## zircon-type scandium orthovanadate, external pressure of 8 GPa
optB88-vdW results
remark: without LO-TO splitting
highest Γ-point phonon frequency: 955 cm-1
lab value: ScVO4 (I41/amd) at ambient pressure: highest zone-centre phonon 914.2 cm⁻¹ (powder, Raman)